Computed values

formula & space group & case & experiment & functional & remark & result \\
\hline
Mg3ZnS3Se & Pmm2 & -1% biaxial strain in the (001) plane & - & PBE & doubtful & hole effective mass m_h* harmonically averaged over directions 0.915 m0 \\
monoclinic In3Se2S & Cm & - & - & PET-OMAD-S+D3(BJ) (machine-learned potential) & - & formation energy per atom -0.48 eV atom⁻¹ \\
monoclinic TiZrHf2O8 & Pm & +4.5% biaxial strain in the (010) plane, other dimensions held & - & PBEsol & doubtful & average electron effective mass 6.22 m0 \\
Cs2IBr & P4/mmm & - & - & SCAN & - & formation energy per atom -2.00 eV atom⁻¹ \\
rhombohedral ordered Mg0.8Zn0.2O & R-3m & -1.5% uniaxial strain along [0001] & - & PBEsol & - & mean strain normal to the load axis 0.300 % \\
hexagonal Al3Zr4C6 & P6_3/mmc & - & - & MACE-MPA-0 (machine-learned potential) & - & formation energy per atom -0.64 eV atom⁻¹ \\
orthorhombic AlB2Sb3 & Cmcm & - & - & rev-vdW-DF2 & - & atomic volume 25.0 A^3/atom \\
B2 NiAl & Pm-3m & -0.75% biaxial strain in the (111) plane & - & PBEsol & - & average DOS within approximately ±0.2 eV of the Fermi level 0.408 states/eV per atom; average Fermi velocity 7.074 10⁵ m/s; total energy per atom referenced to zero strain 1.831 meV per atom; ⟨σ_∥⟩ (tension positive) -2.961 GPa \\
tetragonal NbZrN2 & P4/mmm & - & - & LDA & - & average DOS within approximately ±0.2 eV of the Fermi level 0.442 states/eV per atom \\
orthorhombic CaCO3 & Pnma & +2% uniaxial strain along [001] & CaCO3 (Pnma): a = 5.748, b = 4.965, c = 7.964 Å (diffraction, on the paper's own axes); unstrained CaCO3 (orthorhombic, Pnma): density 2930 kg/m³ (298 K) & PBE & - & length of lattice vector a 6.611 Å; lattice constant b 8.470 Å; cell parameter along the c axis 4.633 Å; density 2.562 g/cm^3; mean nearest-neighbor separation 1.516 Å; shortest Ca nearest-neighbour distance 2.387 Å \\
trigonal PbGe11 & P3m1 & - & - & PET-OMAD-S (machine-learned potential) & - & atomic volume 24.2 A^3/atom \\
rock-salt NbC & - & -4.5% biaxial strain in the (111) plane & - & MACE-MPA-0 (machine-learned potential) & - & total energy per atom referenced to zero strain 83.92 meV per atom; ⟨σ_∥⟩ (tension positive) -27.07 GPa \\